monoclinic Ga2In2S5Se in C2, -1.5% uniaxial deformation along [100] by MACE-MPA-0 (machine-learned potential) -> lowest zone-centre optic mode frequency (negative when imaginary) 44.77 cm⁻¹
rhombohedral NaNCO in R3m, at 7.5 gigapascals by PBEsol -> CBM effective mass 0.61 m₀
Na2SnCd2Te4 in C2/m by r2SCAN -> volume 32.6 Å^3/atom
orthorhombic GaSBr in Pmn21 by BEEF-vdW (remark: without LO-TO splitting) -> highest Γ-point phonon frequency 338 cm⁻¹
monoclinic GeNbSi2C3Sn in Cm by PET-MAD-S 1.6 (machine-learned potential) (remark: without LO-TO splitting) -> highest Γ-point phonon frequency 769 cm⁻¹
Mg2CdZnO4 in R3m by DD-r2SCANH -> calculated band gap 3.94 eV
monoclinic Mn2Hg2S3Te in Pm by MACE-MPA-0 (machine-learned potential) -> lowest zone-centre optic mode frequency (negative when imaginary) -32.00 cm⁻¹
BaSi6N8O in Imm2 by PBEsol -> static εr 13.9
Rb3Br2Cl in Cmcm, on the lattice of Cs3Br2Cl by DD-r2SCANH -> calculated band gap 7.48 eV
tetragonal ZnCoMn2 in P4mm, (100)-plane biaxial strain: +0.75% by mBEEF -> magnetic moment 2.28 μ_B/atom
orthorhombic PdB in Cmcm, lattice fixed to that of NiB by LDA -> D(E) averaged from about 0.2 eV below to about 0.2 eV above EF 0.203 states/eV per atom, Fermi-surface average of vF 7.262 10⁵ m/s
tetragonal Ba3GeSe5 in I4/mcm by MACE-MPA-0+D3(BJ) (machine-learned potential) -> lowest zone-centre optic mode frequency (negative when imaginary) 29.66 cm⁻¹
CsMgAgS2 in Cmme, +3% biaxial strain in the (010) plane by PET-OMAD-S+D3(BJ) (machine-learned potential) -> volume 25.4 Å^3/atom
cubic LaBa2SbO6 in Fm-3m by r2SCAN -> calculated density 6.440 g/cm³, mean nearest-neighbour distance 2.241 Å, cell length a 8.667 Å, mean bond length between the La site and its 6 nearest neighbours 2.344 Å
L10 AuCu in P4/mmm by EAM (force field) (remark: without LO-TO splitting) -> highest Γ-point phonon frequency 196 cm⁻¹
orthorhombic Mo4TiNb in Cmmm by PBEsol -> calculated band gap 0.00 eV
monoclinic VRbOBr2Cl2 in C2 by PBEsol -> transverse elastic wave velocity in the polycrystal 1.091 km s⁻¹, elastic Debye temperature θD 119.5 K
Ca2In3GaTe8 in Pm, +1.2% biaxial strain in the (010) plane by HSE06 -> volume 34.5 Å^3/atom
cubic iron monosilicide in Pm-3m, (110)-plane biaxial strain: -2% by HSE12s -> calculated band gap 0.00 eV [measured: unstrained FeSi (cubic B20, P213): band gap 0.07 eV (single crystal, 10 K, infrared reflectivity with Kramers-Kronig analysis)]
orthorhombic GaKH2 in Cmcm by rSCAN -> volume 18.0 Å^3/atom
orthorhombic InCuSTe in I212121 by LDA -> volume 24.3 Å^3/atom
tetragonal Mg4SSe2Te in P-4m2 by r2SCAN -> volume 27.0 Å^3/atom
TaTi3Au2 in Amm2 by PET-OMAD-S (machine-learned potential) -> volume 16.6 Å^3/atom
rhombohedral La2AsTe in R-3m by SG4 -> formation enthalpy -1.63 eV per atom